Simulation summary

At the PBEsol level, monoclinic K₂As₄O₇ (C2) shows a net spin moment of 0.0 μB/atom. At the PBE level, tetragonal Mn₃RhN (P4̄m2) shows a formation enthalpy of -0.3 eV atom⁻¹. According to r²SCAN+rVV10, orthorhombic RbCuZrS₃ (Cmmm) (remark: the crystal is unstable) has a reaction energy for loss of solid sulfur of 1.78 eV per S atom. At the r²SCAN level, triclinic KAl₂H₇ (P1̄) shows a ρ of 1.48 g/cm^3 and a crystal binding energy relative to isolated atoms of 2.62 eV atom⁻¹. According to HSE06, tetragonal RbMnP (P4/nmm) has a theoretical band gap Eg of 1.8 eV. In experiments on Cs2NaFeCl6 (Fm-3m), the ordered moment is 3.4 μB (for Fe, 1.5 K, neutron powder diffraction). At the r²SCAN level, elpasolite cesium sodium iron chloride shows a largest atom-resolved magnetic moment of 4.01 μB, a magnetization of 0.00 T and an energy of the lowest non-ferromagnetic order relative to the ferromagnetic state of -6 meV per magnetic atom. According to r²SCAN, tetragonal SmZnSb₂ (P4/nmm) (remark: 4f moments left out) has a net spin moment of 0.0 μB/atom. According to HSE06, tetragonal Cs₅SbI₂ (P4/mmm) has a theoretical minimum direct band gap of 0.47 eV.